r2SCAN meta-GGA run on Ru3MoTi4 [No. 123], neutral molybdenum-site vacancy, supercell of 32 atoms finished: D(E) averaged from about 0.4 eV below to about 0.4 eV above E_F = 0.514 states/eV per atom
HSE06 hybrid DFT run on AlTa4C3 [No. 194], ruthenium atom occupying a tantalum lattice site (6-fold site), 3.12% Ru-doped finished: D(E) averaged from about 0.4 eV below to about 0.4 eV above E_F = 0.240 states/eV per atom
optB86b-vdW run on Ga2CuTi6 [No. 189] finished: D(E) averaged from about 0.4 eV below to about 0.4 eV above E_F = 1.208 states/eV per atom
DFT (PBEsol) run on Mn2FePt2Ni7 [Cmmm], neutral Ni vacancy (next to 4 Mn, 4 Ni and 4 Pt), 24-atom cell finished: D(E) averaged from about 0.4 eV below to about 0.4 eV above E_F = 0.964 states/eV per atom, spin polarization near the Fermi level = -3.54 %, total spin moment per cell = 28.04 Bohr magnetons, largest local spin magnetic moment μ_spin = 3.357 Bohr magnetons
r2SCAN meta-GGA run on A15 Ta3Si finished: D(E) averaged from about 0.4 eV below to about 0.4 eV above E_F = 0.883 states/eV per atom, Hill shear modulus = 84.18 GPa, polycrystalline Young's modulus (Hill) = 222.5 GPa, elastic stiffness constant C11 = 353.1 GPa, elastic stiffness constant C12 = 135.2 GPa, elastic stiffness constant C44 = 70.76 GPa
r2SCAN meta-GGA run on ZrAl2Si [I4/mmm], Sn substituting for Al, 1 in 18 finished: D(E) averaged from about 0.4 eV below to about 0.4 eV above E_F = 0.350 states/eV per atom
HSE06 hybrid DFT run on Ni7Ti [No. 225] (remark: doubtful: the cells may be in different spin or electronic states, so their differences needn't come from the stated change) finished: D(E) averaged from about 0.4 eV below to about 0.4 eV above E_F = 0.436 states/eV per atom, spin polarization near the Fermi level = -37.18 %
DFT-LDA run on AlNiHf [No. 189] finished: D(E) averaged from about 0.4 eV below to about 0.4 eV above E_F = 0.487 states/eV per atom
HSE06 hybrid DFT run on In5MgSe8 [No. 119], neutral selenium-site vacancy (next to 3 In and 1 Mg), supercell of 28 atoms finished: D(E) averaged from about 0.4 eV below to about 0.4 eV above E_F = 0.165 states/eV per atom
DFT (PBEsol) run on Rh3Y2Si [No. 166], neutral silicon-site vacancy, supercell of 24 atoms finished: D(E) averaged from about 0.4 eV below to about 0.4 eV above E_F = 0.515 states/eV per atom
r2SCAN meta-GGA run on Au3SrSi2 [No. 12] finished: D(E) averaged from about 0.4 eV below to about 0.4 eV above E_F = 0.355 states/eV per atom
r2SCAN meta-GGA run on Mo3W2Ta4 [No. 164] finished: D(E) averaged from about 0.4 eV below to about 0.4 eV above E_F = 0.602 states/eV per atom
HSE06 hybrid DFT run on Pt8Sc2As [No. 123], neutral platinum-site vacancy (site 3 of 3), supercell of 33 atoms finished: D(E) averaged from about 0.4 eV below to about 0.4 eV above E_F = 0.308 states/eV per atom
r2SCAN meta-GGA run on Ni2PdSn4 [C2/m] finished: D(E) averaged from about 0.4 eV below to about 0.4 eV above E_F = 0.341 states/eV per atom
DFT (PBEsol) run on L10 NiPt [P4/mmm] finished: D(E) averaged from about 0.4 eV below to about 0.4 eV above E_F = 1.522 states/eV per atom, spin polarization near the Fermi level = -31.64 %, largest local spin magnetic moment μ_spin = 0.675 Bohr magnetons [expt.: Ni0.5Pt0.5 (alloy, Fm-3m): ordered moment = 0.28 μB (for Ni, magnetic diffuse neutron scattering)]
r2SCAN meta-GGA run on Zr7HfN8 [No. 12], carbon atom occupying a nitrogen lattice site (site 4 of 4), 1-in-24 replacement finished: D(E) averaged from about 0.4 eV below to about 0.4 eV above E_F = 0.316 states/eV per atom
r2SCAN+SOC run on In4Pt3 [No. 166], cadmium atom occupying an indium lattice site (7-fold site), 1-in-16 replacement finished: D(E) averaged from about 0.4 eV below to about 0.4 eV above E_F = 0.393 states/eV per atom
HSE06 hybrid DFT run on Ca3AuAl3Ge2 [P31m], neutral Ge-on-Al antisite, 27-atom cell finished: D(E) averaged from about 0.4 eV below to about 0.4 eV above E_F = 0.181 states/eV per atom
SCAN+rVV10 run on SnAu2SrBa [No. 5] finished: D(E) averaged from about 0.4 eV below to about 0.4 eV above E_F = 0.352 states/eV per atom
DFT (PBEsol) run on Ru6Ti5Sb [No. 71] (remark: doubtful: the average over energy may be far from the value at the Fermi level itself, and can even change the other way) finished: D(E) averaged from about 0.4 eV below to about 0.4 eV above E_F = 0.580 states/eV per atom
DFT (PBEsol) run on Pd5Zr3 [No. 123], neutral zirconium-site vacancy (14-fold site), supercell of 32 atoms finished: D(E) averaged from about 0.4 eV below to about 0.4 eV above E_F = 0.603 states/eV per atom
DFT (PBEsol) run on NiZr3O [No. 63] finished: D(E) averaged from about 0.4 eV below to about 0.4 eV above E_F = 0.686 states/eV per atom
r2SCAN meta-GGA run on Ir2ErSi2 [No. 139], neutral erbium-site vacancy, supercell of 25 atoms (remark: doubtful) finished: D(E) averaged from about 0.4 eV below to about 0.4 eV above E_F = 0.669 states/eV per atom
r2SCAN meta-GGA run on Ag3Pt13 [No. 38], neutral silver-site vacancy (next to 2 Ag and 10 Pt), supercell of 32 atoms finished: D(E) averaged from about 0.4 eV below to about 0.4 eV above E_F = 1.154 states/eV per atom